Calculated properties

PBE0@PBE predicts that Zr3GeO8 (No. 71) has a calculated bandgap energy of 4.61 eV.
LDA (VWN) gives ordered In0.5Ga0.5S (No. 187) (under uniaxial strain of +3% in the [0001] direction) a calculated bandgap energy of 1.00 eV.
LDA gives VH2 (Fm-3m) (on the lattice of TiH2) a calculated bandgap energy of 0.00 eV.
SCAN predicts that vaterite calcium carbonate (Ama2 model) ((001) biaxial strain, ε = +2%) has a calculated bandgap energy of 5.10 eV.
PBE+D3(BJ) predicts that Al2NP (No. 187) has a calculated bandgap energy of 0.32 eV.
PBE0 predicts that rock-salt lanthanum monophosphide ((001) biaxial strain, ε = -1.2%) (remark: doubtful: the step to a band edge, which was taken from another method's bands, may not hold here) has a calculated bandgap energy of 0.73 eV.
PBE gives ZrSnSi2O8 (Pm) a calculated bandgap energy of 1.81 eV.
PBE+D3 predicts that Sn6CuAu5 (No. 164) ((0001) biaxial strain, ε = +1.6%) has a calculated bandgap energy of 0.00 eV.
LAK predicts that In3GaP4 (R3m) (-0.8% biaxial strain in the (0001) plane) has a calculated bandgap energy of 1.45 eV. As measured, In0.75Ga0.25P (P63mc) has a band gap of 1.6 eV (nanostructure, 10 K, photoluminescence assigned to band-to-band emission).
PBEsol gives ordered Cd0.2Hg0.8S (No. 160) (-2.4% biaxial (0001) strain at constant perpendicular cell length) a calculated bandgap energy of 0.00 eV.
SCAN predicts that Cr3C2N (No. 189) ((0001) biaxial strain, ε = +1.6%) (remark: doubtful) has a calculated bandgap energy of 0.00 eV.
PBE predicts that InSb (indium(III) antimonide) (No. 123) (1.5 GPa) has a calculated bandgap energy of 0.00 eV. In experiments on InSb (zincblende, F-43m) at ambient pressure, the band gap is 0.17 eV (300 K).
HSE06 predicts that InBP2 (No. 115) ((001) biaxial strain, ε = +2%) has a calculated bandgap energy of 1.15 eV.
HSE06@PBE gives Al4PAs2Sb (No. 25) ((001) biaxial strain, ε = +2%) a calculated bandgap energy of 1.41 eV.
PBE predicts that ScSi2TaO8 (No. 82) (in the unit cell of LuSi2TaO8) has a calculated bandgap energy of 3.44 eV.
r2SCAN gives Pb3AgLa5 (No. 193) a calculated bandgap energy of 0.00 eV.